First-principles data

Compound & Space group & Case & expt. & Method & Result \\
\hline
Fr3Cu3As2 & R-3m & - & - & DFT-HSE06 & calculated widest band gap in the vicinity of the Fermi level 1.844 eV; calculated energy separation between the highest filled and lowest empty states 1.844 eV \\
Co3Pt4Ni & I4/mmm & neutral Co vacancy (next to 4 Ni and 8 Pt), 32-atom cell & - & r2SCAN+rVV10 & DOS near E_F (about ±0.4 eV) 0.812 states/eV per atom; degree of spin polarisation around E_F -58.99 %; net magnetic moment of the simulation cell (spin only) 32.78 Bohr magnetons; highest spin magnetic moment among all atomic sites 2.244 Bohr magnetons \\
monoclinic Al2O3 & C2/c, no. 15 & (001) face, 11.6 Å thick film & Al2O3 (phase not stated): mean surface energy = 0.905 J/m² (polycrystal) & rigid-ion Morse (force field) & surface energy σ 1.9 J/m^2 \\
anatase TiO2 & I41/amd & under -1% of biaxial strain in the (001) plane & unstrained TiO2 (anatase, I41/amd): a = 3.782, c = 9.502 Å (single crystal, diffraction) & DFT-PBEsol & lattice parameter along the a axis 3.736 Å; c-axis lattice parameter 9.718 Å \\